First-principles data

## Ru₅Pt₄Mn (space group P4/mmm, No. 123)
hybrid DFT (HSE06) results
remark: not the ground state; doubtful
mean density of states in a window of roughly ±0.2 eV centred on E_F: 0.823 states/eV per atom

## TaP₂ (space group P6/mmm, No. 191)
DFT (r2SCAN) results
volumetric mass density: 9.197 g/cc
avg. NN distance r_NN: 2.537 angstrom
unit-cell edge length a: 4.155 angstrom
lattice parameter c: 2.933 angstrom
mean P-site bond distance (CN = 3): 2.399 angstrom
measured: TaP2 (C2/m): density 8.521 g/cm³ (X-ray)

## hexagonal ZrO
BLYP results
V/N: 13.6 Å³ per atom
measured: ZrO (Fm-3m): volume 12.33 Å³/atom (diffraction)

## Sc2OsPd (space group P4/mmm)
DFT (LDA) results
formation energy per atom: -0.76 eV/atom